Calculated properties

In3GaSbAs3 (No. 6) | DFT (LDA) (remark: without LO-TO splitting) | highest-frequency Γ mode without LO–TO splitting 243 cm-1
wurtzite aluminum phosphide (No. 186), +1% uniaxial strain along [11-20] | DFT (PBEsol) (remark: without LO-TO splitting) | highest-frequency Γ mode without LO–TO splitting 430 cm-1
monoclinic ZrO2 (P21/c) | HSE06@PBE | calculated E_gap 5.6 eV [experiment: band gap 5.5 eV]
SrBaNb2O6 (No. 225) | MACE-MPA-0 (machine-learned potential) (remark: without LO-TO splitting) | highest-frequency Γ mode without LO–TO splitting 657 cm-1
cubic BaZrO3 (Pm-3m) | DFT (PBEsol) | volume 15 Å^3/atom [experiment: volume 14.73 Å³/atom (diffraction)]
Ti2IrNiSi2 (No. 11) | PET-OMat-S (machine-learned potential) | arithmetic mean of the Voigt and Reuss shear moduli 88.15 GPa | isotropic Young's modulus in the Voigt–Reuss–Hill (VRH) scheme 228.3 GPa
Li3Ti4Cr2O13 (No. 12) | PBE+U | unit-cell edge length a 14.74 Å | lattice parameter b 3.715 Å | cell parameter along the c axis 9.790 Å | conventional unit cell angle β 104.7 degrees
As2Te2Se, free-standing 2D crystal | hybrid DFT (HSE06) | calculated minimum direct band gap 1.591 eV
Bi2PbSnO6 (No. 25) | DFT (PBE) (remark: doubtful: it includes the strain energy of another functional's geometry) | formation enthalpy -1.1 eV/atom
CoNi (No. 221) | r²SCAN+rVV10 | volume 11 Å^3/atom
ordered Ta0.5Nb0.5N (No. 174) | DFT (LDA) (remark: doubtful: it includes the strain energy of another functional's geometry) | energy difference ΔE with respect to the P-62m ordered configuration -1.488 meV per atom
NbMoS3Se, free-standing 2D crystal, +0.75% uniaxial strain along a shortest lattice vector | MACE-MPA-0 (machine-learned potential) | strain energy 0.486 meV per atom | in-plane uniaxial stress (+ tensile, − compressive) 0.674 N/m
ordered Ga0.2Al0.8As (No. 160), +2.4% biaxial strain in the (0001) plane | GFN1-xTB (tight binding) | strain energy 9.513 meV per atom | mean in-plane stress (negative in compression) 2.754 GPa
Mn3ZnFe8O16 (R3m) | PBE+U | net magnetization 0.9 μB/atom
CoNiAl2 (No. 160) | DFT (PBEsol) | calculated E_gap 0.0 eV
PtPdSi2 (No. 31), -2% biaxial strain in the (001) plane | SevenNet-0 (machine-learned potential) | strain energy 4.725 meV per atom | mean in-plane stress (negative in compression) -2.486 GPa
ordered Ga0.5Al0.5N (No. 166), at 12 GPa | GW (G0W0@PBE) | calculated E_gap 4.1 eV
Ge5Si3 (Pmm2), -0.75% uniaxial strain along [100] | DFT (PBEsol) | strain energy 0.537 meV per atom | longitudinal stress in uniaxial tension (+) or compression (−) -1.048 GPa
YTaBr2Cl6 (No. 1) | DFT (PBE) | CBM effective mass 2.17 m₀
CoPdCu (No. 164), -1.5% biaxial strain in the (0001) plane | DFT (PBEsol) | volume 12 Å^3/atom
Ba2TiPbO6 (Amm2), +1.5% biaxial strain in the (001) plane | DFT (r2SCAN) | CBM effective mass 0.45 m₀
B2NP (P-6m2) | rev-vdW-DF2 (remark: without LO-TO splitting) | highest-frequency Γ mode without LO–TO splitting 1339 cm-1
LaTiAl2O6 (I-42m), on the lattice of LaYAl2O6 | DFT (LDA) | net magnetization 0.1 μB/atom
Sn6O (No. 162) | DFT (PBEsol) | density 7.331 g/cm³ | average nearest-neighbour interatomic distance 2.462 Å | unit-cell edge length a 6.078 Å | cell parameter along the c axis 5.156 Å | average distance from the Sn site to the atoms in its nearest-neighbour shell 2.462 Å